Cs2PbSnI6 (Pmc21), -0.75% biaxial strain in the (001) plane | LDA (remark: doubtful) | hole conductivity effective mass (directional harmonic mean): 0.646 m₀
RhCo3Si4 (R3), +0.8% biaxial strain in the (0001) plane | GFN1-xTB (tight binding) | volume: 12.3 Å³ per atom
AgCu2Sn (Amm2), +0.75% biaxial strain in the (100) plane | PBEsol (remark: doubtful) | average in-plane stress (σxx + σyy)/2 (tensile > 0): 0.818 GPa
Ba3ZrTi2O9 (Amm2), +1% biaxial strain in the (001) plane | r2SCAN | volume: 13.7 Å³ per atom
WMo6 (Fmmm), -2% biaxial strain in the (010) plane | PBEsol | longest W bond length in the first coordination shell: 2.729 angstrom | out-of-plane strain normal to (010): 1.788 %
ordered Si0.5Ge0.5 (P3m1), +0.75% uniaxial strain along [0001] | PBEsol | volume: 21.5 Å³ per atom
Cu3Ag3Sn2 (P4mm), -3% biaxial strain in the (001) plane | PBE | volume: 17.2 Å³ per atom
PbTe (lead telluride) (Fm-3m) | LDA | volume: 32.5 Å³ per atom [measured: volume = 29.18 Å³/atom (diffraction)]
Au7In3 (C2) | revTPSS | electronic DOS in a window of about ±0.2 eV centered on the Fermi energy: 0.248 states/eV per atom
Ta2O5 (tantalum pentoxide) (Cm) | LAK | calculated minimum direct band gap: 3.805 eV [measured: Ta2O5 (Amm2): band gap = 4.0 eV (powder, diffuse reflectance)]
Ga3AlN3As (P3m1) | PBE | volume: 14.0 Å³ per atom
Fe2Co3Ni3 (P4mm), +3% biaxial strain in the (110) plane | EAM (force field) | energy relative to the unstrained structure: 17.71 meV atom⁻¹ | average in-plane stress (σxx + σyy)/2 (tensile > 0): 8.027 GPa
ordered Ba0.5Sr0.5RuO3 (P4/mmm), -4.5% biaxial strain in the (001) plane | PBE | lattice parameter a: 3.830 angstrom | cell length c: 8.468 angstrom | crystallographic density Dx: 6.992 g/cm³ | average nearest-neighbour interatomic distance: 2.114 angstrom | shortest Sr–neighbor distance in the first coordination shell: 2.708 angstrom | longest Sr bond length in the first coordination shell: 2.804 angstrom
TaWRu2Co2 (Imm2) | r2SCAN (remark: doubtful: it includes the strain energy of another functional's geometry) | formation energy per atom: 0.06 eV atom⁻¹
4H-zinc sulfide, -1.5% biaxial strain in the (0001) plane | CHGNet 0.3.0+D3(BJ) (machine-learned potential) | energy relative to the unstrained structure: 4.265 meV atom⁻¹ | average in-plane stress (σxx + σyy)/2 (tensile > 0): -2.192 GPa
AlB7N8 (P-6m2) | PBE+D3(BJ) | formation energy per atom: -0.87 eV atom⁻¹
Fe2CoPt (Pmmm), on the lattice of Fe2CoNi | LDA | net magnetic moment μ: 1.17 μB per atom
ordered GeS0.5Se0.25Te0.25 (Pm) | r2SCAN | average electron effective mass: 0.31 m₀
Sn2SO, 2D sheet, +1% biaxial strain in its plane | PBEsol (remark: doubtful) | valence band maximum below the vacuum level: 5.18 eV
GaSe (gallium selenide), 2D sheet | PBE+D3(BJ) | valence band maximum below the vacuum level: 5.89 eV
ordered CuIn0.5Al0.5O2 (Imm2), -1% biaxial strain in the (100) plane | PBEsol | calculated band gap: 1.10 eV
Sc3V3Tl2C2 (P-4m2), -0.5% biaxial strain in the (110) plane | PBE | lattice parameter a: 4.341 angstrom | cell length c: 8.529 angstrom | crystallographic density Dx: 7.443 g/cm³ | average nearest-neighbour interatomic distance: 2.301 angstrom | shortest Sc–neighbor distance in the first coordination shell: 2.171 angstrom | longest Sc bond length in the first coordination shell: 2.237 angstrom
ordered Ge1.5Si1.5N4 (Pm), +1% uniaxial strain along [100], other dimensions held | PBE+D3(BJ) | calculated minimum direct band gap: 3.066 eV
SrRuSe3 (Pm-3m) | PBE | calculated band gap: 0.00 eV